DFT results

When monoclinic KCu2F5 (space group C2/c) is calculated with DFT (r2SCAN), the volume is 14.0 Å³/atom.
When orthorhombic Li2TiCl4 (space group Imma) is calculated with DFT (r2SCAN), the volume is 20.5 Å³/atom.
We ran DFT (PBE) on orthorhombic Ba2ScInS5 (space group Cmc21) and found that its volume is 26.3 Å³/atom.
When double perovskite La2MgIrO6 is calculated with DFT (r2SCAN), the volume is 12.4 Å³/atom.
When monoclinic NaCo2MnO6 (space group Cm) is calculated with r²SCAN+U, the volume is 11.7 Å³/atom.
When orthorhombic KNaAu2O4 (space group Pmmm) is calculated with r²SCAN+rVV10, the volume is 15.9 Å³/atom.
We ran DFT (r2SCAN) on orthorhombic K2HfS3 (space group Pnma) and found that its volume is 28.6 Å³/atom.
We ran r²SCAN+rVV10 on orthorhombic SrGeO2(OH)2 (space group Fdd2) and found that its volume is 11.4 Å³/atom.
When NiO2 (space group Pnma) is calculated with DFT (r2SCAN), the volume is 9.0 Å³/atom.
When trigonal BaZn2P2 (space group P-3m1) is calculated with DFT (PBE), the volume is 22.4 Å³/atom. In the lab, BaZn2P2 (I4/mmm) shows a volume of 21.37 Å³/atom (diffraction).
When LiHgOCl (space group Pmma) is calculated with DFT (PBE), the volume is 19.0 Å³/atom.
When LuZrHgGa2 (space group P4/mbm) (no spin) is calculated with DFT (r2SCAN), the volume is 20.0 Å³/atom.
We ran r²SCAN+rVV10 on tetragonal NbVO4 (space group I-4) and found that its volume is 11.0 Å³/atom.
We ran DFT (PBE) on hexagonal Sc3SnB4 (space group P-6m2) and found that its volume is 13.2 Å³/atom.
We ran DFT (PBE) on cubic Ti3O4 (space group I-43d) and found that its volume is 9.2 Å³/atom.
We ran hybrid DFT (HSE06) on trigonal SrGeIrO6 (space group P312) and found that its volume is 13.4 Å³/atom.
When cubic LiCH3 (space group I-43m) is calculated with DFT (r2SCAN), the volume is 8.8 Å³/atom.
We ran DFT (r2SCAN) on orthorhombic ThSn (space group Cmcm) (treated as non-magnetic) and found that its volume is 30.4 Å³/atom.
When monoclinic LiCoP3O9 (space group P21) is calculated with r²SCAN+U, the volume is 11.1 Å³/atom.
We ran DFT (r2SCAN) on ScTaCo6B4 (space group P6/mmm) and found that its volume is 9.8 Å³/atom.
When orthorhombic Cs2ZrTe3 (space group Cmcm) is calculated with DFT (PBE), the volume is 57.0 Å³/atom.
When trigonal YRu2O6 (space group P-31m) is calculated with DFT (r2SCAN), the volume is 12.4 Å³/atom.
When tetragonal KMo2O6 (space group P4/m) is calculated with r²SCAN+U, the volume is 12.9 Å³/atom.
When SiF3 (space group C2/m) is calculated with r²SCAN+D4, the volume is 14.7 Å³/atom.